1. orthorhombic MoTi (No. 65), +0.5% uniaxial strain parallel to [010]: PW91+SOC N(E) within ~0.2 eV of E_F 1.199 states/eV per atom, average Fermi velocity 4.380 10⁵ m/s
2. ZrTiO4 (I-4m2), +0.5% uniaxial strain along [110]: GGA-PBEsol volume per atom 12.8 Å3/atom
3. orthorhombic Ba3O9Sn2Zr (No. 65), at the lattice parameters of Ba3ZrTi2O9: GGA-PBEsol electron band mass 0.34 mₑ
4. wurtzite CdS (P63mc), -1.6% biaxial strain in the (0001) plane: GGA-PBE volume per atom 25.6 Å3/atom [measured: unstrained CdS (P63mc): volume 25.12 Å³/atom (diffraction)]
5. tetragonal PSn (No. 107), ε_biax = -3% in the (001) plane: WC volume per atom 21.1 Å3/atom
6. I2Mn, ultrathin sheet: GGA-PBEsol unit cell dimension a 4.044 Å, length of lattice vector b 7.041 Å, mean nearest-neighbour distance 2.846 Å, z_max − z_min of the atomic positions 3.260 Å, smallest first-neighbour distance of iodine 2.846 Å, longest I–neighbour distance in the first coordination sphere 2.866 Å
7. hexagonal ordered FeS0.5Se0.5 (No. 187), at 2 gigapascals: PET-OMAD-S (machine-learned potential) volume per atom 12.6 Å3/atom
8. monoclinic Cr2NbP4Zr (No. 6), at 6 gigapascals: PET-OMat-S (machine-learned potential) volume per atom 15.1 Å3/atom
9. hexagonal ClLi (No. 186): optB86b-vdW computed E_gap 5.98 eV [measured: ClLi (Fm-3m): band gap 9.5 eV (approximate, exciton absorption not clearly separated, optical absorption)]
10. orthorhombic SiTi (No. 65): GGA-PBEsol lowest Γ-point phonon frequency excluding acoustic modes (imaginary reported as negative) 145.6 cm⁻¹
11. tetragonal PPt3 (No. 82): r²SCAN N(E) within ~0.4 eV of E_F 0.510 states/eV per atom
12. orthorhombic IrSi2Zr (No. 26): GGA-PBEsol calculated density 8.922 g cm⁻³, mean nearest-neighbour distance 2.521 Å, unit cell dimension a 4.460 Å, length of lattice vector b 4.847 Å, cell length c 5.847 Å, mean distance d_avg of the 7 nearest atoms from the Zr site 2.825 Å
13. trigonal AuCrS2 (No. 164): r²SCAN total magnetic moment per atom 0.75 μB per atom
14. Au2ZnGeS4 (I-42m): GGA-PBEsol heat of formation -0.23 eV/atom
15. GaCu2InO4 (P-3m1): r²SCAN+D3(BJ) volume per atom 12.1 Å3/atom
16. Hg5S3SeTe (Imm2): PET-OMat-S+D3(BJ) (machine-learned potential) volume per atom 28.4 Å3/atom
17. rhombohedral BiSbSe2Te (No. 160), ε_biax = -0.75% in the (0001) plane: PBE+D3(BJ) ε_⊥ (normal to the (0001) plane) 0.823 %
18. W2SeTe3 (P3m1), +1.2% uniaxial strain along [11-20]: PBE0 computed smallest direct gap 1.943 eV
19. cubic GeTa (No. 216): WC volume per atom 24.2 Å3/atom
20. Mg3Zn5S4Se4 (Pm), -1.5% uniaxial strain along [010]: PBE+D3 electron band mass 0.16 mₑ
21. monoclinic HfO2 (No. 14), ε_biax = -4.5% in the (010) plane: GGA-PBE volume per atom 11.1 Å3/atom [measured: unstrained HfO2 (P21/c): volume 11.53 Å³/atom (diffraction)]
22. BiPbP12 (P-1): GGA-PBEsol unit cell dimension a 5.701 Å, cell length c 7.023 Å, calculated density 5.097 g cm⁻³, mean nearest-neighbour distance 2.353 Å, smallest first-neighbour distance of bismuth 2.861 Å, longest Bi–neighbour distance in the first coordination sphere 2.871 Å
23. monoclinic ordered Hf0.6Zr0.4N (No. 12), (001) plane strained biaxially by +4.5%, remaining dimensions unchanged: GGA-PBEsol N(E) within ~0.2 eV of E_F 0.356 states/eV per atom
24. tetragonal AlLi2PTe (No. 123), at the lattice parameters of Li2GaPTe: revPBE+SOC N(E) within ~0.2 eV of E_F 0.216 states/eV per atom
25. L12 Pt3In (Pm-3m), +1.6% biaxial strain in the (111) plane, other dimensions held: SevenNet-l3i5 (machine-learned potential) energy difference ΔE with respect to the unstrained lattice 10.55 meV per atom, average in-plane stress (σ_xx + σ_yy)/2 (tensile > 0) 6.028 GPa
26. tetragonal GeO8SiZr2 (No. 82): SevenNet-0 (machine-learned potential) heat of formation -2.79 eV/atom
27. BaMnO3 (R3m), +4.5% biaxial strain in the (0001) plane: r²SCAN computed E_gap 2.08 eV
28. trigonal PtS2Se2Ti (No. 156): rev-vdW-DF2 heat of formation -0.84 eV/atom
29. TiBiMn2O6 (R3): SevenNet-0 (machine-learned potential) (remark: without LO-TO splitting) highest Γ-point phonon frequency 587 cm⁻¹
30. AsIn, ε_biax = -1.5% in the (001) plane: GGA-PBEsol lowest Γ-point phonon frequency excluding acoustic modes (imaginary reported as negative) 213.8 cm⁻¹
31. monoclinic CrKO2 (No. 12): RPBE electron band mass 2.10 mₑ
32. AlN: GGA-PBE (remark: doubtful: it includes the strain energy of another functional's geometry) energy relative to the rock-salt phase -169.9 meV per atom